Within TASK, AuLi4Br5 (No. 160) is found to have an electron effective mass of 0.68 mₑ.
Sc2CuLiSe4 (No. 121) (+5.4% [100]/[001] shear strain) was studied in r2SCAN+D3(BJ)-ATM, where its lowest optical phonon frequency at Γ (imaginary shown as negative) equals 57.56 cm⁻¹, its mean high-frequency relative permittivity equals 6.303 and its direction-averaged n(0) equals 2.511.
Zr3TaN (Pm-3m) was studied in DFT-r2SCAN, where its Poisson's ratio (Hill) equals 0.272, its polycrystalline longitudinal sound velocity equals 5.702 km/s, its polycrystalline transverse sound velocity equals 3.191 km/s and its elastic-constant Debye temperature TD equals 402.3 K.
Within MACE-MPA-0 (machine-learned potential), VNa3S3Se (No. 160) (in the unit cell of Ag3VS3Se) (remark: without LO-TO splitting) is found to have a highest phonon wavenumber at q = 0 (without LO–TO splitting) of 455 cm⁻¹.
In2CO (R-3m) was studied in DFT-HSE06, where its calculated band gap equals 0.00 eV.
YbRb2Cl4 (No. 139) was studied in PET-OMat-S (machine-learned potential) (remark: without LO-TO splitting), where its highest phonon wavenumber at q = 0 (without LO–TO splitting) equals 263 cm⁻¹.
Within DFT-r2SCAN, KLuS2 (potassium lutetium sulfide) (No. 166) (remark: without LO-TO splitting) is found to have a highest phonon wavenumber at q = 0 (without LO–TO splitting) of 286 cm⁻¹. As measured, it has a highest zone-centre phonon of 287 cm⁻¹ (single crystal, 300 K, Raman).
ilmenite-type zinc metagermanate was studied in DFT-HSE06, where its calculated band gap equals 4.44 eV.
Within DFT-PBEsol, SnMgCa2N (No. 123) is found to have a B0 of 61 GPa.
Within DFT-r2SCAN, ZnIn3 (No. 221) is found to have an intraband plasma frequency ωp (isotropic average) of 10.59 eV and a direction-averaged resistivity scaling figure of merit (ρ0λ) of 7.378 10⁻¹⁶ Ω m².
Within r2SCAN+D3(BJ), IBrCl2 (No. 2) is found to have an enthalpy of formation of -0.41 eV per atom.
Within DFT-PBEsol, SnCu4Mg (No. 216) ((001) in-plane biaxial strain of +2%) (remark: without LO-TO splitting) is found to have a highest phonon wavenumber at q = 0 (without LO–TO splitting) of 302 cm⁻¹.
Within DFT-r2SCAN, MgBe3SeTe3 (No. 160) is found to have a ρ_calc of 4.489 g/cc, an average nearest-neighbor distance ⟨dNN⟩ of 2.413 Å, a lattice parameter along the a axis of 4.031 Å, a lattice parameter c of 40.46 Å and a ⟨d⟩ from the Mg site to its 4 NNs of 2.700 Å.
Within DFT-HSE06, PdZr2As3 (No. 115) is found to have a lowest optical phonon frequency at Γ (imaginary shown as negative) of 62.88 cm⁻¹.
Within DFT-PBEsol, CdK2Br3Cl (No. 8) is found to have a GH of 8.18 GPa, an aggregate Young's modulus Y (VRH) of 21.00 GPa, an ω_max(Γ) of the simulation cell of 217.0 cm⁻¹, a formation energy referenced to the C2/m phases of K2CdBr4 and K2CdCl4 of 3.290 meV/atom, a Poisson's ratio (Hill) of 0.284 and a polycrystalline longitudinal sound velocity of 2.740 km/s.
MoKCs2F6 (No. 225) was studied in DFT (LDA), where its highest spin moment of any atom equals 2.381 μB.
β-tellurium trioxide (8 GPa) was studied in HSE06+BSE, where its RI at 589 nm (incl. excitons) equals 2.179.
CuSnAl (No. 46) was studied in WC, where its enthalpy of formation equals -0.03 eV per atom.
Within DFT-PBEsol, GaTi4SiN2 (No. 187) is found to have a B0 of 182 GPa.
CoTe (cobalt(II) telluride) (No. 194) was studied in DFT-r2SCAN, where its electronic DOS in a window of about ±0.2 eV centered on the Fermi energy equals 0.745 states/eV per atom and its average Fermi velocity equals 3.572 10⁵ m/s.
Within DFT-r2SCAN, Ge4Sn2SiC (No. 6) is found to have a mean nearest-neighbor distance dNN(Si) of 2.195 Å and a mean nearest-neighbor distance dNN(Sn) of 2.434 Å.
Pt8Cu (I4/mmm) was studied in PET-OMat-S (machine-learned potential) (remark: without LO-TO splitting), where its highest phonon wavenumber at q = 0 (without LO–TO splitting) equals 176 cm⁻¹.
Nb2TiCN2 (No. 139) was studied in DFT-PBEsol, where its electronic DOS in a window of about ±0.2 eV centered on the Fermi energy equals 0.385 states/eV per atom, its GH equals 167.9 GPa, its aggregate Young's modulus Y (VRH) equals 423.5 GPa, its C11 equals 552.2 GPa, its C12 equals 276.5 GPa and its C13 equals 132.7 GPa.
Within PET-OMAD-S (machine-learned potential), AuScBaTe3 (No. 11) is found to have a GH of 18.28 GPa, an aggregate Young's modulus Y (VRH) of 47.61 GPa, a Poisson's ratio (Hill) of 0.302, a polycrystalline longitudinal sound velocity of 3.015 km/s, a polycrystalline transverse sound velocity of 1.605 km/s and an elastic-constant Debye temperature TD of 172.4 K.
SrZnAs (C2/m) (on the lattice of SrZnP) was studied in DFT-HSE06, where its lowest optical phonon frequency at Γ (imaginary shown as negative) equals 97.23 cm⁻¹.
Within DFT-PBEsol, SnCdNa2Te4 (No. 82) (remark: doubtful) is found to have a mean high-frequency relative permittivity of 6.715 and a direction-averaged n(0) of 2.591.
Within MACE-MPA-0 (machine-learned potential), ZnAuNiSr (No. 160) is found to have an enthalpy of formation of -0.37 eV per atom.
B5Bi2As2Sb (No. 160) ((0001) in-plane biaxial strain of +2%) was studied in DFT-PBEsol (remark: without LO-TO splitting), where its highest phonon wavenumber at q = 0 (without LO–TO splitting) equals 653 cm⁻¹.
Within DFT-HSE06, AlPtPd2 (No. 123) is found to have an electronic DOS in a window of about ±0.2 eV centered on the Fermi energy of 0.318 states/eV per atom and an average Fermi velocity of 8.788 10⁵ m/s.
Al2RhV5 (No. 115) was studied in DFT-HSE06, where its calculated band gap equals 0.00 eV.
MgZn4Te5 (I-4m2) was studied in DFT-HSE06, where its calculated band gap equals 2.29 eV.
Within DFT-r2SCAN, InCoIrSc (No. 216) is found to have a lowest optical phonon frequency at Γ (imaginary shown as negative) of 162.0 cm⁻¹.